MACE-MPA-0 (machine-learned potential) run on SiGe2P4 (space group P21/m) finished: ΔH_f = 0.15 eV/atom
PBEsol run on MgGa2GeN4 (space group I-4), under biaxial strain of +1.5% in the (110) plane finished: V/N = 11.8 Å^3/atom
PBE run on TiNbO4 (space group P-4m2) finished: V/N = 10.5 Å^3/atom
r2SCAN run on ordered Ta0.5Nb0.5P (space group P-6m2) finished: frequency of the lowest Γ-point optical mode (negative values denote imaginary frequencies) = 186.5 1/cm
r2SCAN+rVV10 run on Al3B5N8 (space group Amm2), external pressure of 2 GPa (remark: doubtful) finished: hole eff. mass (directional harmonic avg.) = 1.086 m0
PBEsol run on NbTiAlC (niobium titanium aluminum carbide) (space group P63mc) finished: DOS within ~0.4 eV of E_F = 0.349 states/eV per atom, total-energy difference E − E(ordered P-3m1) = -23.64 meV per atom
rev-vdW-DF2 run on Ge2BiSb3S8 (space group Cm) (remark: doubtful: the gap is so narrow that the bands may be inverted) finished: m_e* = 1.88 m0
LDA run on bcc cobalt finished: DOS within ~0.2 eV of E_F = 1.585 states/eV per atom, mean Fermi speed = 2.914 10⁵ m/s, spin polarisation in the vicinity of the Fermi level = -80.99 %, largest single-site spin moment (m_max) = 1.686 Bohr magnetons [measured: Co (Im-3m): ordered moment = 1.7 μB (film, for Co)]
PBE run on YAuO2 (yttrium gold oxide) (space group P63/mmc), under biaxial strain of -1.5% in the (0001) plane finished: V/N = 16.5 Å^3/atom
PBEsol run on Ga2AlAs3 (gallium aluminum arsenide) (space group P3m1), +2.4% (0001) biaxial strain, out-of-plane dimension fixed finished: frequency of the lowest Γ-point optical mode (negative values denote imaginary frequencies) = 55.58 1/cm
r2SCAN run on Sn5GeSi2 (space group Cm) finished: unit cell dimension a = 14.50 Å, lattice constant b = 4.365 Å, c lattice constant = 7.570 Å, theoretical density = 5.084 g/cc, average distance from each atom to its closest neighbor = 2.638 Å, interaxial angle β in the conventional cell = 99.99 °
PW91 run on Heusler NbRu2Al finished: DOS within ~0.2 eV of E_F = 0.075 states/eV per atom
PBE run on Cs4SnS4 (cesium tin sulfide) (space group P-43m) (remark: without LO-TO splitting) finished: highest phonon wavenumber at q = 0 (without LO–TO splitting) = 306 1/cm
LDA run on PtReSe4 (platinum rhenium selenide) (space group P3m1), external pressure of 3 GPa finished: net magnetic moment μ = 0.14 μ_B/atom
PBEsol run on Cd2Hg2ZnSe5 (cadmium mercury zinc selenide) (space group Imm2) finished: ΔH_f = -0.42 eV/atom
revPBE run on Ta4BC (space group I422) finished: DOS within ~0.4 eV of E_F = 0.433 states/eV per atom
EAM (force field) run on intermetallic Fe3PdPtNi (space group P3m1) finished: bulk modulus K = 201 GPa
LDA run on cubic perovskite rubidium copper trifluoride finished: V/N = 12.7 Å^3/atom
rev-vdW-DF2 run on Sn2Ge2SSeTe2 (space group Pm) finished: ΔH_f = -0.26 eV/atom
PBEsol run on In2AlN3 (indium aluminum nitride) (space group Cmc21), [010] axis strained uniaxially by -2% finished: maximum first-shell In–neighbour separation r_max = 2.161 Å, mean strain normal to the load axis = 0.604 %
rigid-ion Morse (force field) run on ordered Ge0.25Si0.75O2 (space group Cmmm), -2.25% strain along the [010] axis, no transverse cell relaxation finished: ΔE vs. the undeformed cell = 7.424 meV per atom, uniaxial stress (tension positive) = -12.76 GPa
PBEsol+U run on Ba2ZrTiO6 (barium zirconium titanium oxide) (space group P4mm), -3.6% (001) biaxial strain, out-of-plane dimension fixed (remark: doubtful) finished: hole eff. mass (directional harmonic avg.) = 1.171 m0
HSE06@PBE run on W2MoO9 (tungsten molybdenum oxide) (space group Cmmm), under biaxial strain of +1.5% in the (001) plane finished: calculated E_g (direct) = 2.436 eV
WC run on ordered Ga0.75Al0.25P (space group Cm) finished: calculated E_g (direct) = 1.289 eV
PET-OMat-S (machine-learned potential) run on intermetallic Ag3In (space group P-3m1), under biaxial strain of -1.2% in the (0001) plane (remark: without LO-TO splitting) finished: highest phonon wavenumber at q = 0 (without LO–TO splitting) = 158 1/cm
r2SCAN run on CdGePSb (space group R3m), on the lattice of CdGePAs finished: calculated energy gap = 0.00 eV
SCAN run on HfZrO4 (space group Cmmm), +3% biaxial strain in the (001) plane finished: V/N = 13.1 Å^3/atom
PBE run on BaZrS3 (barium zirconium sulfide) (space group P63/mmc) finished: V/N = 26.0 Å^3/atom
r2SCAN run on low clinoenstatite magnesium metasilicate, under biaxial strain of -1.6% in the (010) plane finished: unit cell dimension a = 9.225 Å, lattice constant b = 8.922 Å, c lattice constant = 5.083 Å, theoretical density = 3.275 g/cc, average distance from each atom to its closest neighbor = 1.686 Å, shortest O nearest-neighbour distance = 1.585 Å [measured: MgSiO3 (P21/c): a = 9.604, b = 8.81, c = 5.175 Å (293 K, powder X-ray diffraction, on the paper's own axes); unstrained MgSiO3 (clinoenstatite, P21/c): density = 3.2 g/cm³]
rev-vdW-DF2 run on ordered Hf0.75Zr0.25C (space group Cmmm) finished: DOS within ~0.2 eV of E_F = 0.136 states/eV per atom
PBEsol run on Cu2ZnSnO4 (copper zinc tin oxide) (space group P-3m1), -1.5% (0001) biaxial strain, out-of-plane dimension fixed finished: DOS within ~0.2 eV of E_F = 0.551 states/eV per atom, ΔE vs. the undeformed cell = 4.831 meV per atom, avg. in-plane stress (+ = tension) = -3.435 GPa
PBE+D3(BJ) run on SbNbTe4 (space group P-6m2), at 2 GPa finished: calculated energy gap = 0.00 eV